First-principles data

[HSE06] AgBS₂ in I4̄2d, no. 122: calculated electronic band gap = 3.01 eV
[HSE06] In2Al5N4As3 in Cm: calculated electronic band gap = 0.00 eV
[r²SCANh] InAlB2P4 in Pmm2: calculated electronic band gap = 1.16 eV
[HSE06+D3(BJ)] AsP₃ in P3̄m1, no. 164 (remark: doubtful: it relaxed to a cell whose proportions differ from the given one's by over 8%): calculated electronic band gap = 0.00 eV
[LAK] HfPt₂Ag in I4/mmm, no. 139: calculated electronic band gap = 0.00 eV
[MS2] molybdenum dinitride (MoN₂) in P6̄m2, no. 187, at a pressure of 10 GPa: calculated electronic band gap = 0.96 eV
[HSE06] SrAg2Zn2 in I4/mmm: calculated electronic band gap = 0.00 eV
[rev-vdW-DF2] NbPt₂Se₄Te₂ in C2/m, no. 12: calculated electronic band gap = 0.00 eV
[HISS] Ga₂Al₂AsP₂Sb in Cmm2, no. 35: calculated electronic band gap = 1.45 eV
[HSE06] Ti₂Pt₂GeSi in P4̄m2, no. 115: calculated electronic band gap = 1.67 eV
[HSE06] CuPt-ordered Ga₂PAs, +1% biaxial (0001) strain at constant perpendicular cell length: calculated electronic band gap = 1.75 eV [observed: unstrained Ga2PAs (alloy, F-43m): band gap = 2.0 eV (300 K)]
[HSE06] BaIr in R3̄m, no. 166, at a pressure of 4 GPa: calculated electronic band gap = 0.00 eV